Computed values

L12 Fe3Ge / GGA-PBEsol / density of states within about 0.4 eV of the Fermi level: 0.932 states/eV per atom / spin polarisation near the Fermi level: -52.18 % / largest spin moment on one atom: 2.140 μB; vs lab value: ordered moment = 2.2 μB (for Fe, by magnetisation measurements)
Fe (space group Fm-3m) / PBEsol+DMFT (remark: doubtful: the result may owe much to the strain of another method's geometry) / largest lasting moment of a d shell in the paramagnet: 0.595 μB / largest instantaneous moment of a d shell: 1.909 μB / mass enhancement of the quasiparticles: 1.869
GaInSTe, neutral vacant Te site in a sheet, 36-atom cell, chemical potentials of the pure elements / r²SCAN / formation energy: 2.6 eV
Al2BiSb, (110)-oriented film, about 9 Å thick, with arsenic in place of the outermost bismuth / r²SCAN / electron affinity: 4.1 eV
Ru2Co5Cu5 (space group P3m1), Au substituting for Co (site 5 of 5), 20% Au / rVV10 / density of states within about 0.4 eV of the Fermi level: 0.891 states/eV per atom / spin polarisation near the Fermi level: -21.10 % / net spin moment of the cell: 5.41 μB / largest spin moment on one atom: 1.632 μB
AuCu5Pt2 (space group I4/mmm) / PET-OMAD-S (machine-learned potential) / shear modulus (Hill average): 56.24 GPa / Young's modulus (Hill average): 152.3 GPa / elastic constant C11: 264.0 GPa / elastic constant C12: 109.9 GPa / elastic constant C13: 156.2 GPa / elastic constant C33: 197.6 GPa
SrMgLaIn (space group P4mm), (110) surface, 13.9 Å film / r²SCAN / computed band gap: 0.0 eV
HfNb2TiO8 (space group Imm2), (010) surface, 10.1 Å film / HISS / computed band gap: 0.0 eV
In8Sn3 (110) (space group C2/m), film thickness 4.3 Å / HISS / work function: 4.2 eV
C54 TiSi2 (space group Fddd), Pb substituting for Si, 1 in 24 / r²SCAN / density of states within about 0.4 eV of the Fermi level: 0.357 states/eV per atom
NOP (space group I2_12_12_1), As incorporated on the P sublattice, 1 of 12 replaced / HSE06 (remark: doubtful: two programs disagree under PBEsol) / substitution energy: 3.3 eV
Ag2Ca3Mg (101) (space group P4/mmm), film thickness 10.4 Å / GGA-PBEsol / density of states within about 0.2 eV of the Fermi level: 0.784 states/eV per atom
I2N2S (space group P2_1/c) / MS1 (remark: doubtful: it includes the strain energy of another functional's geometry) / formation energy: 0.6 eV per atom
Ca2Pd3AuGa4 (space group P-4m2), neutral Pd-on-Ga antisite (site 3 of 3), 30-atom cell / r²SCAN / density of states within about 0.4 eV of the Fermi level: 0.444 states/eV per atom
AlCoNiRu, (100)-oriented film, slab thickness of about 7 Å / r²SCAN (remark: doubtful) / work function: 4.5 eV
AsCuSSi (space group R3m) / GGA-PBEsol / lowest optical phonon at the zone centre (negative if imaginary): 70.68 cm⁻¹
Cd2HgSeTe2 (space group Cmc21) / Stillinger-Weber (force field) / bulk modulus: 45 GPa
CsLa2O4Rb (space group P-6m2), neutral vacant Cs site, 32-atom cell, chemical potentials of the pure elements / MACE-MPA-0 (machine-learned potential) / formation energy: 1.2 eV
AgC2Li (11-20) (space group P-6m2), film thickness 9.4 Å / LDA / electron affinity: 4.7 eV
Cs2TlMnCl6, (110) film, about 8 Å thick (on the ordered crystal's own axes), with F for the outermost Cl / HSE06 / ionization energy: 6.2 eV
CdHg3S2SeTe (space group Imm2) / GGA-PBEsol / formation energy: -0.3 eV per atom
Cl3CuRb (space group I4/mmm), neutral vacant Rb site, 40-atom cell, chemical potentials of the pure elements / PET-OMat-S (machine-learned potential) / formation energy: 4.4 eV
Cd7HgSe7Te (space group P3m1), neutral Se vacancy (site 5 of 7), 48-atom cell, from the pure elements / HSE06 (remark: doubtful: it includes the strain energy of another functional's geometry) / formation energy: 3.3 eV
ZrPt6Sn (space group P4/mmm), Sb substituting for Sn, 1 in 4 / HSE06 / substitution energy: 1.0 eV
Ca2CoMgRh (space group C2/c) / GGA-PBEsol / density of states within about 0.4 eV of the Fermi level: 0.771 states/eV per atom / spin polarisation near the Fermi level: -38.93 % / shear modulus (Hill average): 25.09 GPa / Young's modulus (Hill average): 66.32 GPa / highest zone-centre vibration of the computed cell: 304.1 cm⁻¹ / largest spin moment on one atom: 1.127 μB
BiCuSn (space group F-43m), neutral vacant Cu site, 24-atom cell, chemical potentials of the pure elements / r²SCAN+rVV10 (remark: doubtful) / formation energy: -0.3 eV
BMgPdRh2 (space group P4/mmm), neutral B-on-Pd antisite, 30 atoms/cell / vdW-DF-cx / density of states within about 0.4 eV of the Fermi level: 0.644 states/eV per atom
AgF12P2 (space group P-1), ultrathin sheet, 2 monolayers / vdW-DF-cx (remark: doubtful: the average over energy may be far from the value at the Fermi level itself, and can even change the other way) / density of states within about 0.2 eV of the Fermi level: 0.381 states/eV per atom
HoNaS2 (space group R-3m) / GGA-PBEsol (remark: not the ground state) / volume: 22 Å³ per atom; vs lab value: volume = 22.39 Å³/atom (293 K, diffraction)
CS2V2 (space group R-3m), Bi incorporated on the S sublattice, 1 of 14 replaced / rVV10 / density of states within about 0.4 eV of the Fermi level: 0.443 states/eV per atom
MnFe3PtNi3 (space group Imm2), (100) surface, 8.9 Å film / HISS (remark: doubtful: it includes the strain energy of another functional's geometry) / surface energy: 1.4 J/m²
NbSi6TaW (100) (space group Fmm2), film thickness 9.2 Å / optB88-vdW (remark: doubtful: it includes the strain energy of another functional's geometry) / surface energy: 2.2 J/m²